Crystal, Symmetry, Case, Theory, Remark, Result, measured
In2GaPAs2, Immm, -, LDA, -, volume per atom 20.5 Å³/atom, -
V9Ag3O16, P-4m2, -, PBE+U, -, net magnetic moment μ 0.57 Bohr magnetons per atom, -
Fe3Co2Ni, P4/mmm, -, PBE, -, DOS near EF (about ±0.2 eV) 1.066 states/eV per atom; spin polarization near EF -72.90 %; highest spin magnetic moment among all atomic sites 2.764 Bohr magnetons, -
Sr2FeVO6, P4/mmm, -, PET-OMat-S (machine-learned potential), -, polycrystalline shear modulus in the Voigt-Reuss-Hill approximation 88.46 GPa; VRH-averaged elastic modulus E 219.2 GPa; elastic constant C11 251.6 GPa; elastic constant C12 82.67 GPa; elastic constant C13 91.98 GPa; elastic constant C33 224.0 GPa, -
Hf3Co3GeSi2, P-6, -, LDA, -, E_f -0.84 eV atom⁻¹, -
BP, P63/mmc, -, revTPSS, doubtful: it includes the strain energy of another functional's geometry, E_f 0.02 eV atom⁻¹, "BP (F-43m): formation enthalpy = -115 kJ/mol (give or take 0.024, from β-rhombohedral boron and white phosphorus, at 298 K, by fluorine combustion calorimetry)"
Hf2N2O, C2/c, -, PBEsol, -, volume per atom 12.2 Å³/atom, -
ThTc2Si2, I4/mmm, -1.6% (001) biaxial strain, r2SCAN, "doubtful: the k-mesh, or the interpolation on it, may be too coarse", d_min(Si–first shell) 2.422 Å; longest Si bond length in the first coordination shell 2.586 Å, -
Sr3O2Se, P-3m1, at the lattice parameters of Sr3O2S, GW (G0W0@LDA), -, calculated minimum direct band gap 3.254 eV, -
HfZrO4, I41/a, -, MACE-MPA-0 (machine-learned potential), -, energy difference ΔE with respect to the P21 phase 42.15 meV/atom, -
Cd2Sn2S3Te, P3m1, -, PET-OMat-S (machine-learned potential), without LO-TO splitting, highest phonon wavenumber at q = 0 (without LO–TO splitting) 235 cm-1, -
HfZrV2O8, C222, -, PBEsol, -, density ρ 5.624 g/cm3; average nearest-neighbor distance ⟨dNN⟩ 1.948 Å; unit-cell edge length a 5.436 Å; b lattice parameter 9.986 Å; c-axis length 5.435 Å; mean V-site bond distance (CN = 6) 1.941 Å, -